DFT results

- In3Sn in Cmmm, no. 65, -0.75% (010) biaxial strain: LDA near-Fermi-level density of states (DOS, window half-width ≈ 0.2 eV) 0.420 states/eV per atom, avg. Fermi velocity v_F 10.43 10⁵ m/s, average in-plane stress (tensile positive) -0.699 GPa
- Ni3S2 in R32, no. 155, -1.5% (0001) biaxial strain: PBE (remark: without LO-TO splitting) highest-frequency Γ mode without LO–TO splitting 362 cm^-1 [observed: unstrained Ni3S2 (R32): highest zone-centre phonon = 351 cm⁻¹ (Raman)]
- GeSi in R-3m, no. 166: PBEsol elastic stiffness coefficient c33 172.1 GPa, elastic stiffness coefficient c44 50.37 GPa, isotropic Poisson ratio (VRH) 0.219, hardness (Vickers, empirical estimate) 8.459 GPa, longitudinal wave velocity of the polycrystalline aggregate 6.304 km s⁻¹, transverse sound velocity v_t of the polycrystalline aggregate 3.780 km s⁻¹
- Fe2MnNi9 in P4/mmm, no. 123, +1.5% (001) biaxial strain: PBEsol lattice constant a 3.549 Å, unit cell dimension c 10.31 Å, density 8.886 g/cm³, mean NN distance 2.459 Å, minimum first-shell coordination distance d_min of Mn 2.495 Å, largest Mn–ligand distance in the first coordination shell 2.509 Å
- BiKO6Zr2 in P4/mmm, no. 123: r2SCAN volume per atom 14.1 Å^3/atom
- Mg4O8SiTi in P3m1, no. 156: rigid-ion Morse (force field) elastic stiffness coefficient c44 52.51 GPa, isotropic Poisson ratio (VRH) 0.325, longitudinal wave velocity of the polycrystalline aggregate 7.112 km s⁻¹, transverse sound velocity v_t of the polycrystalline aggregate 3.618 km s⁻¹, θ_D from elastic constants 537.8 K
- Pd2Ni2GeSi3 in Pm: AM05 volume per atom 13.5 Å^3/atom
- BiVSe4 in P21/m, started as P21: PBE+D3(BJ) volume per atom 29.6 Å^3/atom